Calculated properties

Experiment gives CsCuO2 (Cmcm) a volume of 21.59 Å³/atom (diffraction).
Task: estimate the PET-MAD-S 1.6 (machine-learned potential) result for CsCuO₂ in No. 63.
Answer: cell volume per atom 21.8 A^3/atom

Task: estimate the MACE-MPA-0 (machine-learned potential) result for TaNbN2 in P-6 (-1% biaxial strain in the (0001) plane).
Answer: cell volume per atom 11.2 A^3/atom

Q: What does PBEsol give for TaNb3P4 in C2?
A: The cell volume per atom is 15.5 A^3/atom.

Q: What does PET-MAD-S 1.6 (machine-learned potential) give for Pd₂CuSn in No. 187?
A: The cell volume per atom is 18.0 A^3/atom.

Q: What does PET-MAD-S 1.6 (machine-learned potential) give for VSiC₂ in No. 186?
A: The cell volume per atom is 10.9 A^3/atom.

Task: estimate the r2SCAN result for LaZnSbS in No. 129 (-1.5% biaxial strain in the (100) plane).
Answer: cell volume per atom 25.3 A^3/atom

Q: What does PBEsol give for TaNb₃As₂Bi₂ in No. 25?
A: The cell volume per atom is 19.8 A^3/atom.

As measured, ZnO (P63mc) has a volume of 11.80 Å³/atom (diffraction).
Q: What does PBE give for B1 zinc(II) oxide?
A: The cell volume per atom is 10.2 A^3/atom.